Calculated properties

Fe$_{3}$MnN$_{4}$ (space group P$\bar{4}$3m)
functional: DFT (PBEsol)
reflectance at 589 nm: 64.73 %
refractive index at 193 nm: 1.276

WN (space group Pnma)
functional: DFT (PBEsol)
volume: 10.0 Å³ per atom
measured: WN (P-6m2): volume 10.23 Å³/atom (diffraction)

Pb$_{2}$Y$_{5}$O$_{12}$ (space group C2/m)
functional: BEEF-vdW
formation energy: -2.61 eV per atom

4Hc-TaSe$_{2}$ (space group P6$_{3}$mc), +2.25% shear, axes [11$\bar{2}$0] and [0001]
functional: optB88-vdW
computed band gap: 0.00 eV
measured: unstrained TaSe2 (2H, P63/mmc): band gap 0 eV (a metal, no gap)